[evGW0@r2SCAN] Au2ZnSiTe4 (I-4, tetragonal): calculated band-gap energy = 0.62 eV
[r²SCAN] CaPb2SnTe4 (P4/mmm, tetragonal): calculated band-gap energy = 0.98 eV
[HSE06] TiCu3Al4 (P4/mmm, tetragonal), same cell size and shape as TiCu3Zn4: calculated band-gap energy = 0.00 eV
[DSH] SrPbO3 (C2/m, monoclinic): calculated band-gap energy = 3.19 eV [measured: SrPbO3 (Pnma): band gap = 1.76 eV (optical)]